Computed values

* GeSi2N4 (space group Cc), +1% biaxial strain in the (001) plane: HSE06@PBE calculated electronic band gap 4.6 eV
* trigonal Ru2Pd5Ge2Si2 (space group P3m1), constrained to the Ru2Ni5Ge2Si2 lattice: WC electronic DOS in a window of about ±0.4 eV centered on the Fermi energy 0.381 states/eV per atom
* rock-salt aluminium arsenide (space group Fm-3m): PBEsol density 4.665 g/cm³, nearest-neighbor distance averaged over all atoms 2.627 Å, lattice constant a 5.255 Å, shortest Al–X distance (X any atom) 2.627 Å; vs experiment: AlAs (F-43m): density = 3.73 g/cm³ (300 K)
* orthorhombic CdHg4STe4 (space group Imm2): PBE+D3(BJ) (remark: doubtful: it includes the strain energy of another functional's geometry) E_form -0.2 eV atom⁻¹
* orthorhombic Nb2WMoS8 (space group Pmm2), (010) in-plane biaxial strain of -2%: r2SCAN+D3(BJ) electronic DOS in a window of about ±0.4 eV centered on the Fermi energy 0.414 states/eV per atom, strain energy E_s 13.12 meV/atom, average in-plane stress (σ_xx + σ_yy)/2 (tensile > 0) -5.760 GPa
* monoclinic In3Ga2AlN6 (space group Cm): PBE minimum distance from Al to its nearest neighbors 1.920 Å, distance from aluminum to the furthest atom in its first coordination sphere 1.990 Å
* TaWTe4, two-dimensional structure: PBEsol WF 5.0 eV
* monoclinic ordered Ga0.5Al0.5Sb (space group Cm): PET-MAD-S 1.6 (machine-learned potential) E_form 0.1 eV atom⁻¹
* cubic titanium monophosphide (space group Fm-3m): PBE electronic DOS in a window of about ±0.2 eV centered on the Fermi energy 0.660 states/eV per atom, average band velocity magnitude at E_F 5.042 10⁵ m/s, shear modulus (VRH average) 82.90 GPa, VRH Young's modulus 206.9 GPa, elastic modulus C11 326.5 GPa, elastic modulus C12 41.65 GPa
* tetragonal MnFeNi6 (space group P4/mmm), (110) in-plane biaxial strain of -2.25%: PET-OMat-S (machine-learned potential) strain energy E_s 13.09 meV/atom, average in-plane stress (σ_xx + σ_yy)/2 (tensile > 0) -8.543 GPa
* YScInN3 (space group P3m1): LDA (remark: doubtful) orientationally averaged effective hole mass (harmonic average) 0.425 m0
* Li6CdZn (space group R-3m), -1.2% biaxial strain in the (0001) plane: MACE-MPA-0 (machine-learned potential) volume per atom 17 A^3/atom
* trigonal Ta3Mo2CrN6 (space group P3m1): PBE calculated electronic band gap 0.0 eV
* monoclinic Cu2InAlO4 (space group P2/m): SevenNet-0+D3(BJ) (machine-learned potential) (remark: without LO-TO splitting) highest phonon wavenumber at q = 0 (without LO–TO splitting) 687 cm⁻¹
* cubic zirconium mononitride, (001) in-plane biaxial strain of +1.5%: RPBE (remark: without LO-TO splitting) highest phonon wavenumber at q = 0 (without LO–TO splitting) 474 cm⁻¹
* TiSn3S4Se4 (space group Cm), +3% uniaxial strain along [100]: r²SCAN distance from titanium to the furthest atom in its first coordination sphere 2.695 Å, average strain perpendicular to the loading direction -0.723 %
* rhombohedral ordered Ta0.5Nb0.5Ge (space group R-3m): r²SCAN volume per atom 18 A^3/atom
* monoclinic SiCl3 (space group C2/m): r2SCAN+D3(BJ) lowest Γ-point phonon frequency excluding acoustic modes (imaginary reported as negative) 28.86 cm⁻¹
* rhombohedral Li2ZrTeO6 (space group R3): LDA (remark: doubtful: it includes the strain energy of another functional's geometry) E_form -2.5 eV atom⁻¹
* rhombohedral Mn5CuSe6 (space group R-3): RPBE (remark: not the ground state; doubtful: it includes the strain energy of another functional's geometry) E_form -0.3 eV atom⁻¹
* rhombohedral Zr2Te3 (space group R-3), uniaxial strain ε = +1.5% along [0001]: MACE-MPA-0 (machine-learned potential) strain energy E_s 1.132 meV/atom, uniaxial stress (tension positive) 0.844 GPa
* tetragonal ordered HgS0.75Te0.25 (space group I-42m), (001) in-plane biaxial strain of +2.4%: PBEsol strain energy E_s 3.725 meV/atom, average in-plane stress (σ_xx + σ_yy)/2 (tensile > 0) 0.923 GPa
* monoclinic LuGaAl2O6 (space group C2/m): SevenNet-0+D3(BJ) (machine-learned potential) compression modulus 152 GPa
* trigonal Se (space group P3221): PBE+D3(BJ) (remark: doubtful: it relaxed to a cell whose proportions differ from the given one's by over 8%) compression modulus 28 GPa; vs experiment: bulk modulus = 8.3 GPa (298 K)
* tetragonal NaLi2CuTiSe4 (space group P-42m), (001) in-plane biaxial strain of -3%: PET-MAD-S 1.6 (machine-learned potential) strain energy E_s 7.601 meV/atom, average in-plane stress (σ_xx + σ_yy)/2 (tensile > 0) -1.696 GPa
* trigonal yttrium orthoscandate (space group P3m1): PBEsol density 4.989 g/cm³, nearest-neighbor distance averaged over all atoms 2.153 Å, lattice constant a 3.513 Å, c lattice constant 5.662 Å, ⟨d⟩ from the Y site to its 6 NNs 2.290 Å; vs experiment: YScO3 (perovskite, Pnma): density = 4.931 g/cm³ (from unit-cell volume)
* trigonal magnesium tin nitride (space group P3m1), at p = 4 GPa: HSE06 calculated direct gap E_g,dir 0.864 eV; vs experiment: MgSnN2 (alloy, Fm-3m) at ambient pressure: band gap = 2.3 eV
* trigonal Au3Cu5Sb8 (space group P-3m1), (0001) biaxial strain, ε_∥ = +2%, ε_⊥ = 0: r²SCAN nearest-neighbor distance averaged over all atoms 2.705 Å, minimum distance from Au to its nearest neighbors 2.675 Å, distance from gold to the furthest atom in its first coordination sphere 2.916 Å
* monoclinic Ge11Si (space group Cm): Tersoff (force field) compression modulus 77 GPa
* cubic LiScCo4Se8 (space group F-43m): PET-OMat-S (machine-learned potential) (remark: without LO-TO splitting) highest phonon wavenumber at q = 0 (without LO–TO splitting) 282 cm⁻¹
* hexagonal dinickel germanide (space group P6_3/mmc), at p = 6 GPa: r²SCAN lattice constant a 3.948 Å, c lattice constant 4.972 Å, density 9.402 g/cm³, nearest-neighbor distance averaged over all atoms 2.348 Å, ⟨d⟩ from the Ge site to its 11 NNs 2.490 Å; vs experiment: Ni2Ge (NiAs type, P63/mmc) at ambient pressure: a = 3.95, c = 5.04 Å
* cubic Gd4CdCoS8 (space group F-43m): PBE+U E_form -1.8 eV atom⁻¹